Computed values

α-lithium orthoborate by DFT-r2SCAN => electronic contribution to the dielectric constant 2.54
tellurantimony (antimony(III) telluride) by MACE-MPA-0 (a learned potential that was trained on PBE), at its own relaxed structure and not DFT's => mean atomic volume 34.1 Å³ per atom [experiment: volume 31.97 Å³/atom (302 K, diffraction)]
PbTaSe2 (P-6m2) by HSE06+D3 => characteristic Debye temperature Θ 182 K [experiment: Debye temperature 144 K (single crystal, calorimetric, low-temperature heat capacity)]
ZnWO4 (P2/c), on the r2SCAN structure by DFT-HSE06 => calculated E_g 4.41 eV
monoclinic CsBi4Te6 (cesium bismuth telluride) (C2/m) by DFT-PBE => formation energy per atom -0.37 eV atom⁻¹
monoclinic CoP2 (cobalt diphosphide) (P2_1/c) by DFT-HSE06 => calculated minimum direct band gap 0.57 eV [experiment: band gap 0.34 eV (powder, temperature dependence of resistivity)]
WCl6 (R-3) by B3LYP (remark: it relaxed far from the starting structure) => cell parameter a 10.045 Å, lattice parameter c 26.205 Å [experiment: a = 6.088, c = 16.68 Å (α)]
rutile osmium dioxide by optB88-vdW => spin moment of osmium 0.00 μ_B
rhombohedral ScCl3 (scandium chloride) (R-3) by DFT-PBEsol => cell parameter a 6.361 Å, lattice parameter c 18.898 Å [experiment: a = 6.39, c = 17.82 Å (DO5)]
pyrochlore lanthanum zirconate by vdW-DF2 => elastic stiffness constant C33 250 GPa, elastic stiffness constant C44 81.9 GPa, elastic stiffness constant C66 81.9 GPa
chalcopyrite copper gallium diselenide (I-42d), structure from r2SCAN relaxation by PBE0 => calculated E_g 1.96 eV [experiment: band gap 1.7 eV (chalcopyrite, 298 K)]
tetragonal La3Si2 (P4/mbm) by r2SCANh => formation energy per atom -0.74 eV atom⁻¹
monoclinic BaGa2O8Si2 (C2/c) by r2SCAN0 => calculated minimum direct band gap 7.20 eV
hexagonal CuH (copper hydride) (P6_3mc) by RPBE => shear modulus (isotropic average) 31.8 GPa, polycrystalline Young's modulus E 86.1 GPa, polycrystalline Poisson's ratio ν 0.354, elastic stiffness constant C11 140 GPa, elastic stiffness constant C12 77.2 GPa, elastic stiffness constant C13 77.1 GPa
orthorhombic CdCsSe3Y (Cmcm) by DFT-HSE06 => calculated E_g 3.09 eV [experiment: optical gap 2.54 eV (for light along the 11.1 Å axis, at an unstated temperature, by optical absorption, on a single crystal)]
orthorhombic AgNbO3 (silver niobate) (Pbcm), structure from r2SCAN relaxation by B3LYP => calculated minimum direct band gap 3.56 eV [experiment: band gap 2.8 eV (polycrystal, UV-vis absorption)]
Laves phase Bi2Rb by optB86b-vdW => longitudinal wave velocity v_l 2.48 km s⁻¹, shear wave velocity 1.19 km s⁻¹, characteristic Debye temperature Θ 120 K [experiment: Debye temperature 127 K (single crystal, calorimetric, low-temperature specific heat)]
tetragonal Cd3As2 (cadmium arsenide) (I4_1/acd) by r2SCANh => formation energy per atom -0.20 eV atom⁻¹ [experiment: formation enthalpy -56.01 kJ/mol (emf of a molten-salt cell)]
orthorhombic CsCu2I3 (Cmcm) by r2SCAN+rVV10, corrected for spin-orbit coupling => formation energy per atom -0.71 eV atom⁻¹
orthorhombic YbCl2 (ytterbium(II) chloride) (Pbca) by RPBE => cell parameter a 6.912 Å, unit-cell edge length b 13.623 Å, lattice parameter c 7.104 Å [experiment: a = 6.7, b = 13.18, c = 6.96 Å (diffraction, on the paper's own axes)]
orthorhombic Cs2Ge3Te8Zn (P2_12_12_1), at the r2SCAN+rVV10 geometry by PBEsol-1/2 => calculated minimum direct band gap 0.96 eV [experiment: band gap 1.07 eV (orthorhombic)]
orthorhombic BaMgF4 (barium magnesium fluoride) (Cmc2_1) by HSE06+D3 => electronic contribution to the dielectric constant 2.18
LiNbO3-type lithium tantalate by optB88-vdW => cell parameter a 5.160 Å, lattice parameter c 13.876 Å [experiment: a = 5.154, c = 13.784 Å (298 K, melt Ta/Li ratio 1.000)]
orthorhombic cesium lead bromide by r2SCAN+D3 => mean atomic volume 39.6 Å³ per atom [experiment: volume 39.66 Å³/atom (293 K, diffraction)]